At the PBE against the same mixture level, KPbF3 [#161] (compare: mixture) shows a PBE energy relative to the mixture of competing phases of -8 meV per atom.
According to hybrid DFT (HSE06), Ba3PtS5 [#193] has a computed bandgap energy of 0.61 eV.
According to r2SCAN with spin-orbit coupling, self-consistent, CsOsO3 [P63/mmc] has a self-consistent r2SCAN magnetocrystalline anisotropy constant K of -34.12 MJ/m³ and a MAE per magnetic atom (r2SCAN, self-consistent) of -19.64 meV.
According to r2SCANh, Cs2PbMnF6 [#225] has an atomic volume of 18.9 Å3/atom.
According to DD-r2SCANH with spin-orbit coupling, scheelite-type BaWO4 [I41/a] has a computed bandgap energy of 7.99 eV.
At the DFT (r2SCAN) level, ZrOsSi [#62] shows a formation energy from the elements of -0.91 eV per atom.
At the the RPA on formation and cohesion (on PBEsol's orbitals) level, CuCd2InS4 [I-42m] shows a cohesive energy in the random-phase approximation of 2.95 eV per atom and a formation energy in the random phase approximation of -0.68 eV per atom.
At the DFT (r2SCAN) level, NaCu2SbS4 [#121] shows an atomic volume of 21.6 Å3/atom.
At the hybrid DFT (HSE06) level, RbSbO2 [#15] shows a computed smallest direct band-gap energy Eg,dir of 3.23 eV.
At the DFT (r2SCAN) level, ScMgHg2 [#225] shows an atomic volume of 20.5 Å3/atom.
According to hybrid DFT (HSE06), LiAlS2 [#166] has a computed smallest direct band-gap energy Eg,dir of 4.06 eV.
According to r2SCAN+U, CoF3 [#136] has a largest altermagnetic splitting between spin-up and spin-down bands of 0.23 eV, an average altermagnetic (AM) splitting of opposite-spin bands of 0.038 eV and an energy gain of the most stable altermagnetic configuration over the lowest non-altermagnetic one of 11.1 meV per magnetic atom.
According to DFT-PBEsol, MnFe4Al3 [#123] has a formation energy from the elements of -0.26 eV per atom.
According to DFT (r2SCAN), MnCoPdAl [#216] has a theoretical density of 7.80 g/cm3, a cohesive energy of 4.45 eV per atom and a density of states at the Fermi energy of 0.226 per eV per atom.
At the DFT-PBE level, TbRh2Si2 [#139] (remark: 4f moments left out) shows a net magnetic moment μ of 0.00 Bohr magnetons per atom. In the lab, it shows a saturation moment per atom of 1.81 μB (single crystal, in a saturating field, 4.2 K, extraction magnetometry).
According to r2SCAN+U, Mn3(AsO4)2 [R-3m] has a maximum magnetic moment on an individual atom of 4.24 μB, a saturation magnetization of 0.00 T and an energy of the lowest non-ferromagnetic order relative to the ferromagnetic state of -25 meV per magnetic atom.